- UPaCs2Se6 (space group Fm-3m): HSE06 calculated VBM–CBM gap 1.03 eV
- C34H28CoN4O10 (space group P-1): r2SCAN+rVV10 calculated VBM–CBM gap 0.58 eV
- NbCrO4 (space group Pbcn): HSE06 calculated VBM–CBM gap 3.37 eV; vs experiment: NbCrO4 (alloy, P42/mnm): band gap = 2.39 eV (UV-vis diffuse reflectance)
- Sn4In2NiSr2 (space group I4/mmm): r2SCAN calculated VBM–CBM gap 0.00 eV
- C14H12N2NiO4 (space group P21/c): HSE06 calculated VBM–CBM gap 3.23 eV
- TlTbS2 (space group R-3m): HSE06 (remark: 4f levels left out) calculated VBM–CBM gap 2.12 eV
- Pd2SBr2 (space group I41/amd): HSE06 calculated VBM–CBM gap 1.96 eV
- Sc5NCl8 (space group C2/m): HSE06 calculated VBM–CBM gap 0.00 eV
- Sr2Cu2HfS5 (space group C2/m): HSE06 calculated VBM–CBM gap 1.06 eV
- In2TlKCl8 (space group I-4): r2SCAN+rVV10 calculated VBM–CBM gap 3.93 eV
- ZnMn3P4O14 (space group P21/c): HSE06 calculated VBM–CBM gap 4.48 eV
- ordered CaMg2.5Zn2.5 (space group Pmmm): r2SCAN calculated VBM–CBM gap 0.00 eV